DFT-r2SCAN gives Si1 V1 in Amm2 a theoretical band gap E_g of 0.00 eV. HSE06@PBE gives Al4 B1 Ga1 N6 in P3m1 a theoretical band gap E_g of 4.81 eV. PBE0 gives Hg1 Se2 Zn1 in P3m1 a theoretical band gap E_g of 1.04 eV. DFT-PBE gives Ca1 Co1 O1 S1 in Pmmm a theoretical band gap E_g of 0.00 eV. DFT-PBEsol predicts that H4 Li4 Sn1 in I4/m has a theoretical band gap E_g of 0.00 eV. DFT-HSE06 gives MgInAlO4 in R3m (at 1.5 GPa) a theoretical band gap E_g of 4.13 eV. DFT-HSE06 predicts that Ge4 S1 Se2 Te1 in Pm (+4.5% strain applied along the [001] axis) has a theoretical band gap E_g of 0.89 eV. HSE06@PBE predicts that calcite-type AlBO3 in R-3c (+1.5% isotropic strain within the (0001) plane) has a theoretical band gap E_g of 7.90 eV. In experiments on GaFeO3 (Pna21), the band gap is 2.3 eV (approximate value). revTPSS predicts that GaFeO3 in R-3 has a theoretical band gap E_g of 1.09 eV. HSE06@PBE gives InAl3P2As2 in Fmm2 a theoretical band gap E_g of 1.94 eV. HSEsol predicts that In4AlAs3Sb2 in Cm (remark: doubtful: the step to a band edge, which was taken from another method's bands, may not hold here) has a theoretical band gap E_g of 0.00 eV. DFT-r2SCAN gives Ge1 Ni1 Ru3 Si3 in Pm a theoretical band gap E_g of 0.00 eV. When Mo0.5W0.5Se2 (monolayer, P63/mmc) is measured, the optical gap is 1.63 eV (monolayer, 12 K, photoluminescence). HSE06@PBE gives WMoSe4 in P-6m2 a theoretical band gap E_g of 1.20 eV. PBE+D2 predicts that In3 N2 Sb1 in P3m1 has a theoretical band gap E_g of 0.00 eV. DFT-r2SCAN gives O3 Pd1 Sr2 in Immm a theoretical band gap E_g of 0.51 eV. optB88-vdW predicts that Ag2 Cu4 Ni1 in I4mm (-3% isotropic strain within the (001) plane) has a theoretical band gap E_g of 0.00 eV. HSE06@PBE predicts that Ge1 O8 Pb2 Si1 in P3 has a theoretical band gap E_g of 2.96 eV. Experimentally, unstrained Al2O3 (θ, C2/m) has a band gap of 7.4 eV. HSE06@PBE gives theta-Al2O3 (+1% strain applied along the [001] axis) a theoretical band gap E_g of 6.43 eV. DFT-r2SCAN gives Bi5 Sb3 in R3m (+0.8% strain applied along the [11-20] axis) a theoretical band gap E_g of 0.00 eV. DFT-PBE predicts that Ge1 O6 Si2 in C222 (+3% strain applied along the [001] axis) has a theoretical band gap E_g of 4.46 eV. DFT (LDA) predicts that Ge5 Se4 Te1 in C2/m (at a pressure of 0.5 GPa) (remark: doubtful: the gap is so narrow that the bands may be crossed or inverted) has a theoretical band gap E_g of 0.05 eV. vdW-DF-cx gives FePtPdNi in R3m (-1% biaxial strain in the (10-10) plane) a theoretical band gap E_g of 0.00 eV. rSCAN predicts that Ir1 Ni3 Si4 in Pm (+0.75% isotropic strain within the (010) plane) has a theoretical band gap E_g of 0.00 eV. When InSb (F-43m) is measured, the band gap is 0.17 eV (298 K). rSCAN predicts that zinc-blende InSb in F-43m has a theoretical band gap E_g of 0.00 eV.